First-principles data

HSE06 hybrid DFT predicts that Pt3Co3Fe (space group Cm) (in the unit cell of FeCo3Ni3) has a density of states within about 0.2 eV of the Fermi energy of 0.351 states/eV per atom, a spin polarisation of the electronic states near the Fermi level of -36.19 % and a largest on-site spin moment of 3.108 Bohr magnetons.

vdW-DF-cx gives SbCl5 (space group P63/mmc) (0.5 GPa) (remark: doubtful) a harmonic average of the effective mass of holes over crystal directions of 4.060 m_e.

r2SCAN meta-GGA gives WZr2Si2 (space group P4/mbm) ((001) biaxial strain, ε = +2.4%) a strain perpendicular to the (001) plane of -2.063 %.

HSE06 hybrid DFT gives Pb4SSe2Te (space group C2/m) (+0.75% biaxial strain in the (001) plane) a calculated smallest valence-to-conduction band gap at the same k-point of 0.838 eV.

r2SCAN meta-GGA predicts that Au2PbBaAs2 (space group P-3m1) (+1.6% equibiaxial strain in (11-20), other strain components zero) has a density of states within about 0.2 eV of the Fermi energy of 0.147 states/eV per atom, a strain energy Es of 5.149 meV per atom and a direction-averaged in-plane stress σip (positive for tension) of 2.064 GPa.

rVV10 predicts that C7H10O5 (space group P1) (3 GPa) has a calculated smallest valence-to-conduction band gap at the same k-point of 4.558 eV.

GGA-PBEsol predicts that PdSr2H4 (space group I4/mmm) (remark: without LO-TO splitting) has a highest phonon wavenumber at q = 0 (without LO–TO splitting) of 1766 cm⁻¹.

rVV10 predicts that C10Br8 (space group P21/c) has a harmonic average of the effective mass of holes over crystal directions of 1.542 m_e, a modulus of rigidity (Hill average) of 4.57 GPa, a Young's modulus (Voigt–Reuss–Hill average) of 12.38 GPa and a Hill-averaged Poisson ratio of 0.355.

r2SCAN meta-GGA predicts that In6S7 (space group P21/m) ((010) biaxial strain, ε = -0.75%) has a lattice parameter a of 9.099 Å, a length of lattice vector b of 3.927 Å, a lattice parameter c of 17.25 Å, a density of 5.031 g/cm³, a mean nearest-neighbour (NN) spacing of 2.600 Å and a shortest In–neighbor distance in the first coordination shell of 2.525 Å. In the lab, In6S7 (P21/m) shows a = 9.09, b = 3.887 Å (crystal structure determination, on the paper's own axes).

PET-OMat-S (machine-learned potential) gives Al3CoCu2 (space group P4/mmm) (remark: without LO-TO splitting) a highest phonon wavenumber at q = 0 (without LO–TO splitting) of 367 cm⁻¹.

HSE06 hybrid DFT gives Ga2B2P3Sb (space group R3m) ((0001) biaxial strain, ε = +3%) an electron effective mass of 0.22 m_e.

HSE06 hybrid DFT gives TiMg6O8 (space group Fm-3m) (+2% [001] uniaxial strain) a mean atomic volume of 10.1 Å3/atom.

SCAN+rVV10 gives Fe3MgO4 (space group Pm-3m) (parallel (FM) spin order) a magnetic moment per atom of 1.50 μB per atom.

rVV10 gives Ta2Se5 (space group Pmmn) (-3% equibiaxial strain in (001), other strain components zero) a calculated bandgap of 0.20 eV.

MACE-MPA-0 (machine-learned potential) predicts that Ba2TaTiO6 (space group P4/mmm) has a formation energy per atom of -3.15 eV atom⁻¹.

HSE06+BSE predicts that Ag4SeF2 (space group I4/mmm) has a n_BSE(589 nm) of 2.461.

DFT-LDA predicts that RhC4N2H4Br2 (space group Cmmm) (remark: doubtful) has a mean atomic volume of 11.4 Å3/atom.

MACE-MPA-0 (machine-learned potential) gives InCuIrTi (space group F-43m) ((111) biaxial strain, ε = +0.8%) a mean atomic volume of 15.9 Å3/atom.

r2SCAN+D3(BJ) predicts that C18Br6 (space group Fdd2) (1.5 GPa) has a lowest ω_opt(Γ) (< 0 if imaginary) of 19.48 cm⁻¹.

rev-vdW-DF2 predicts that S8O (space group Pca21) (at 8 GPa) has a mean atomic volume of 17.4 Å3/atom. When S8O (Pca21) at ambient pressure is measured, the volume is 23.66 Å³/atom (diffraction).

GGA-PBEsol gives Pt2CoNiGe2 (space group P-4m2) (on the lattice of Pt2NiPdGe2) a density of states within about 0.2 eV of the Fermi energy of 0.496 states/eV per atom.

r2SCAN meta-GGA gives Zn3SeTe2 (space group C222) (+0.75% biaxial strain in the (001) plane) a harmonic average of the effective mass of holes over crystal directions of 0.312 m_e, a strain energy Es of 0.756 meV per atom and a direction-averaged in-plane stress σip (positive for tension) of 0.745 GPa.

r2SCAN meta-GGA gives Cu2PtSc (space group P4/mmm) a θD from elastic constants of 266.8 K.

r2SCAN meta-GGA predicts that AgAuTa2 (space group Pmma) has a formation energy per atom of 0.10 eV atom⁻¹.

HSE06 hybrid DFT predicts that K2Mg2SbBi (space group I-4m2) has an energy relative to the ordered P4mm structure of -0.353 meV per atom.

HSE06 hybrid DFT predicts that SnGeSc4Se8 (space group R3m) has a mean atomic volume of 26.7 Å3/atom.

TPSS predicts that MnMg6As2 (space group P-62m) (under uniaxial strain of +1.5% in the [0001] direction, other dimensions fixed) has a density of states within about 0.2 eV of the Fermi energy of 0.545 states/eV per atom, a spin polarisation of the electronic states near the Fermi level of -57.86 % and a largest on-site spin moment of 3.613 Bohr magnetons.

r2SCAN meta-GGA predicts that MoMnAs (space group P-43m) has a density of states within about 0.4 eV of the Fermi energy of 0.397 states/eV per atom and an energy relative to the ordered F-43m structure of 278.2 meV per atom.

r2SCAN+rVV10 gives B4N2PSb (space group Cm) (-1% biaxial strain in the (100) plane) a density of states within about 0.2 eV of the Fermi energy of 0.114 states/eV per atom and a direction-averaged in-plane stress σip (positive for tension) of -3.963 GPa.

HSE06 hybrid DFT gives SmAsO4 (space group I41/a) a largest on-site spin moment of 4.885 Bohr magnetons.

GGA-PBEsol gives B2 AlIr (-0.75% [001] uniaxial strain) (remark: doubtful) an average band velocity magnitude at EF of 4.019 10⁵ m/s.

DFT-LDA gives ScTaO4 (space group P21) (+3% shear strain between [100] and [010]) (remark: doubtful) a harmonic average of the effective mass of holes over crystal directions of 3.375 m_e.